Calculated properties

Crystal; Space group; System; Theory; Remark; Result; experiment
Hf3TaNb2C6; No. 164; -1.2% biaxial strain in the (11-20) plane; DFT (PBE); -; average volume per atom 11.6 Å³ per atom; -
Ca2WMoO8; No. 5; -; DFT (PBE); -; formation enthalpy -2.57 eV/atom; -
NaCl-type InTe; -; at 3 GPa; PET-OMat-S (machine-learned potential); -; average volume per atom 29.2 Å³ per atom; InTe (Fm-3m) at ambient pressure: volume = 29.22 Å³/atom (diffraction)
Li2SrGa2; No. 139; +3% biaxial strain in the (001) plane, other dimensions held; DFT (PBE); -; "electronic density of states near the Fermi level (within about 0.2 eV) 0.318 states/eV per atom; energy difference ΔE with respect to the unstrained lattice 8.212 meV atom⁻¹; mean biaxial stress (tension positive) 1.785 GPa"; -
Hf2PtS5Se; -; sheet, -1% uniaxial strain in its plane, at right angles to a shortest lattice vector; HSE06@PBE; doubtful: the result may have an error that comes from the set-up or the analysis; computed E_gap 1.85 eV; -
ZrSiN2; P4/mmm; -; DFT (PBE); -; "electronic density of states near the Fermi level (within about 0.2 eV) 0.414 states/eV per atom; mean Fermi velocity ⟨v_F⟩ 7.125 10⁵ m/s"; -
Be4Zn4S7Se; No. 156; -; PET-OMat-S (machine-learned potential); without LO-TO splitting; highest phonon wavenumber at q = 0 (without LO–TO splitting) 600 cm-1; -
TaNbO4; No. 65; at 6 GPa; DFT (PBEsol); -; "unit-cell edge length a 6.924 Å; b-axis length 6.930 Å; unit cell dimension c 2.851 Å; theoretical density 8.201 g/cm^3; avg. NN distance r_NN 1.993 Å; shortest O nearest-neighbour distance 1.985 Å"; -